Na-doped Cu2O (10^15 cm⁻³) grown at 780 °C with an anion share of 0.95 by VASP (PBEsol with hybrid band edges) -> log₁₀(compensating charge density/cm⁻³) 18.91
4H-SiC grown at T = 1800 °C with anion share 0.7 and doped with Al to 10^19.5 cm^-3 by HSE06 with charged-cell correction -> acceptor level EA 0.213 eV
KTlBr2 [R-3m], H interstitial (H_i) by r2SCAN+rVV10, against HSE06's band edges -> acceptor level above the VBM 2.06 eV, deepest defect energy level (above the VBM or below the CBM, whichever is closer) 2.05 eV
CdAl2Te4(100) surface [P-42m] by r2SCAN+rVV10 -> semilocal ionisation potential IP = E_vac − EV 6.25 eV, semi-local DFT electron affinity (EA) 4.33 eV
Ge: germanium with 2 C and 1 P added, and 4 Ge removed, in charge state +1, structure 8beb83 by DFT (r2SCAN) -> E_rel (start = 0) -0.35 eV
Sr2AlH4I3 [P2_1] by hybrid DFT (HSE06) -> computed min. direct gap 4.83 eV
δ-tungsten carbide by DFT (r2SCAN) -> atomic volume 10.4 Å³ per atom [experiment: volume = 10.32 Å³/atom (diffraction)]
Pt(111)-supported Pt3Au at 400 °C under a pressure of 100 Pa by VASP (RPBE) (remark: counted from water less hydrogen) -> ΔE_O 1.22 eV